Computed values

Crystal  Symmetry  Case  Theory  Remark  Result  experiment
La3NbO7  Cmcm, no. 63  +2.4% [100] uniaxial strain  DFT-LDA  -  volume 14.3 Å³ per atom  unstrained La3NbO7 (Cmcm): volume 15.01 Å³/atom (diffraction)
GaN  P-6m2  -  DFT-LDA  doubtful: it relaxed to a cell whose proportions differ from the given one's by over 8%  bulk modulus 118 GPa  GaN (hexagonal, P63mc): bulk modulus 188 GPa
luzonite AlGa3As4  P-43m  -  r²SCAN  -  lattice constant a 5.670 Å; density 4.881 g/cm³; mean distance to the nearest neighbour 2.454 Å  -
spinel MgSc2S4  -  Fd-3m input geometry  HSE  -  calculated smallest direct gap 2.622 eV  band gap 3.0 eV (powder, 300 K, optical)
Zn2GaSi  Fm-3m, no. 225  at 4 GPa  GGA-PBEsol  -  volume 15.2 Å³ per atom  -
CuFe7C2  P4/mmm, no. 123  (001) biaxial strain, ε = -0.5%  DFT-LDA  -  density of states at the Fermi level 0.557 states/eV per atom; spin polarisation near the Fermi level -24.71 %; largest spin moment on one atom 2.942 μB; energy relative to the unstrained cell 0.948 meV/atom; mean in-plane stress, positive in tension -2.901 GPa  -
Ti12Pb2TlSn  P-6m2, no. 187  -  GGA-PBEsol  -  calculated band gap 0.00 eV  -
SrCu2B2O6  I4/mcm  -  GGA-PBE  not the ground state; doubtful  net magnetic moment 0.09 μB per atom  -